First-principles data

formula & symmetry & case & functional & remark & result & experiment \\
\hline
tetragonal PTO & P4mm, No. 99 & +0.75% [110] uniaxial strain & DFT (PBE) & - & mean atomic volume 14.0 Å3/atom & unstrained PbTiO3 (P4mm): volume 12.63 Å³/atom (diffraction) \\
hexagonal Fe3 Sn2 V3 & P-6m2, No. 187 & +4.5% [0001] uniaxial strain & PET-OMat-S (machine-learned potential) & - & mean atomic volume 15.1 Å3/atom & - \\
hexagonal Re1 Se1 Te1 & P63mc, No. 186 & - & PBE+D3(BJ) & - & single-crystal elastic constant C33 66.85 GPa; single-crystal elastic constant C44 26.64 GPa; VRH Poisson's ratio 0.227 & - \\
orthorhombic Mo1 Ru3 Si3 Ta2 & Amm2, No. 38 & - & BLYP & - & theoretical E_gap 0.00 eV & - \\
tetragonal tantalum dioxide (TaO2) & I41/amd, No. 141 & - & revTPSS & - & electronic density of states near the Fermi level (within about 0.2 eV) 0.224 states/eV per atom & - \\
hexagonal Cu2 Ga1 In1 O4 & P-6m2, No. 187 & +1.5% [0001] uniaxial strain & BLYP+D3(BJ) & - & strain-induced change in total energy 2.558 meV atom⁻¹; axial stress under uniaxial loading (tensile positive) 4.385 GPa & - \\
trigonal As1 K2 Sb1 Sn2 & P3m1, No. 156 & - & GW (G0W0@PBE) & doubtful: the step to a band edge, which was taken from another method's bands, may not hold here & theoretical E_gap 0.18 eV & - \\
cubic Al3 N4 Y1 & Pm-3m, No. 221 & in the unit cell of YSc3N4 & DFT (PBE) & - & theoretical direct band gap 0.501 eV & - \\